Computed values

compound  symmetry  case  functional  remark  result  measured
ordered Na$_2$NiAl$_{0.5}$Ga$_{0.5}$F$_7$  C2/m  -  HSE06  not the ground state  theoretical E$_{gap}$ 5.95 eV  -
ordered Zr$_{0.25}$Ti$_{0.75}$O$_2$  P1  neutral point defect Li$_{\mathrm{i}}$, 24-atom host supercell, chemical potentials taken from the elemental phases  SevenNet-l3i5+D3(BJ) (machine-learned potential)  -  ΔE$_f$ -0.62 eV  -
Mo$_2$Si$_3$C$_5$  R3m  -  r2SCAN  -  density of states within about 0.4 eV of the Fermi energy 0.334 states/eV per atom  -
ScAu$_2$  I4/mmm  (0 0 1) surface plane, slab thickness = 13.2 Å  WC  doubtful: it includes the strain energy of another functional's geometry  surface energy γ 2.01 J/m²  -
ordered Sn$_{0.5}$Ge$_{0.25}$Si$_{0.25}$O$_2$  C2  -  PBE0  -  theoretical E$_{gap}$ 5.31 eV  -
ordered LiGeTa$_{0.25}$Nb$_{0.75}$O$_5$  Pm  -  SevenNet-l3i5 (machine-learned potential)  -  B$_0$ 93 GPa  -
wurtzite zinc(II) sulfide  -  point defect P$_{\mathrm{S}}$, 1/18 substitution  RPBE  doubtful: it includes the strain energy of another functional's geometry  ΔE$_{sub}$ 2.32 eV  -
GeSi2N4  P21/m  (010) surface, 5.9 Å film  PBEsol  doubtful: it includes the strain energy of another functional's geometry  surface energy γ 2.61 J/m²  -
tungsten disilicide (WSi$_2$)  -  (001)-oriented slab, ~12 Å thick, outermost Si replaced by As  PW91  -  density of states within about 0.2 eV of the Fermi energy 0.722 states/eV per atom  -
kyawthuite (BiSbO4)  C2/c  neutral O vacancy (3-fold site), 36-atom cell, from the pure elements  PBE+D3  doubtful: it includes the strain energy of another functional's geometry  ΔE$_f$ 2.18 eV  -
ordered Mg$_{1.5}$Cd$_{0.5}$HF$_3$  C2/m  -  SevenNet-0 (machine-learned potential)  -  Debye temperature (elastic) 371.0 K  -
ordered Mg$_{0.6}$Zn$_{0.4}$O  R-3m  -  PBEsol  -  theoretical max. energy gap near E$_F$ 2.349 eV; theoretical E$_{gap}$ (HOMO-LUMO) 2.349 eV  -
ordered BiSbS$_{1.5}$TeSe$_{0.5}$  Cm  -  PET-OMAD-S+D3(BJ) (machine-learned potential)  -  volume 25.3 A^3/atom  -
LaFeSi  P4/nmm  (1 0 0) surface plane, slab thickness = 6.1 Å  r2SCAN+rVV10  doubtful  WF 2.64 eV  LaFeSi (P4/nmm): work function 3.2 eV (powder)
Cu3Au-type MnNi$_3$  -  (1 1 1) surface plane, slab thickness = 8.1 Å  PBEsol  -  net spin moment 1.26 μB per atom  -
ordered Ta$_{0.5}$Nb$_{0.5}$MoIr$_2$Si$_2$  Pm  -  PBEsol  -  theoretical E$_{gap}$ 0.00 eV  -
TiNbCu$_2$  P2/m  (1 0 0) surface plane, slab thickness = 14.4 Å  r2SCAN  -  density of states within about 0.2 eV of the Fermi energy 0.906 states/eV per atom  -
ordered WS$_{0.5}$Se$_{1.5}$  P-6m2  point defect I$_{\mathrm{Se}}$ (site 3 of 3), 1/18 substitution  LDA  doubtful  net spin magnetic moment per cell 0.004 μB; largest atomic spin magnetic moment 0.000 μB  -
ordered In$_{0.5}$Ga$_{0.5}$Se  P6$_3$mc  -1.5% biaxial strain in the (0001) plane  PBE+D3(BJ)  -  a-axis lattice constant 3.831 angstrom; c lattice constant 16.50 angstrom  -
willemite-II silicon nitride  I-43d  neutral point defect H$_{\mathrm{i}}$, Si-rich case, periodic cell with 28 atoms  PBE  -  ΔE$_f$ 3.20 eV  -
B20 nickel monosilicide  -  (0 0 1) surface plane, slab thickness = 9.0 Å  LDA  -  density of states within about 0.2 eV of the Fermi energy 0.295 states/eV per atom  -
ordered Ge$_{0.8}$Si$_{0.2}$  Imma  neutral point defect Si$_{\mathrm{Ge}}$ (site 4 of 4), simulation box of 30 atoms  PBEsol  -  average outward breathing displacement of the defect's nearest neighbours -0.039 angstrom; largest host-atom relaxation distance 0.040 angstrom  -
Sn$_3$SSe$_5$  Cm  -  r2SCAN+rVV10  -  theoretical E$_{gap}$ 1.01 eV  Sn3SSe5 (alloy, P-3m1): optical gap 1.41 eV (300 K, piezoreflectance)
ordered LiGa$_{0.5}$Al$_{0.5}$O$_2$  C2/m  (0 1 0) surface plane, slab thickness = 5.7 Å  HSE06@PBE  -  theoretical E$_{gap}$ 4.76 eV  -
low quartz (silicon dioxide)  -  (0001) surface plane, slab thickness = 9.1 Å  MACE-MPA-0 (machine-learned potential)  -  surface energy γ 2.20 J/m²  SiO2 (quartz, P3121): mean surface energy 0.78 J/m² (powder)
ordered Ga$_{0.4}$Al$_{0.6}$Sb  C2  -  HSE06@PBE  -  theoretical E$_{gap}$ 1.45 eV  -
zinc-blende GaAs  F-43m  -  HSEsol  -  theoretical E$_{gap}$ 1.19 eV  band gap 1.43 eV (bulk)
ordered Sn$_{0.5}$Ge$_{0.5}$  P6$_3$mc  -  PBEsol  -  volume 28.5 A^3/atom  -
fcc copper  -  (1 1 0) surface plane, slab thickness = 7.6 Å  PBEsol+D3(BJ)  -  density of states within about 0.2 eV of the Fermi energy 0.331 states/eV per atom  -
cobalt difluoride (CoF$_2$)  P4$_2$/mnm  -  LDA+U  -  largest atomic spin magnetic moment 2.764 μB  ordered moment 2.57 μB (for Co, at a low temperature)
Ba2CoO6W  Fm-3m, No. 225  In at the Co position (In(Co)), 1 in every 4 substituted  PBE  -  net spin magnetic moment per cell 8 μB; largest atomic spin magnetic moment 2.546 μB  -
Sc$_4$AlGaN$_6$  C2/m  -  PBEsol  -  ΔH$_f$ -1.56 eV per atom  -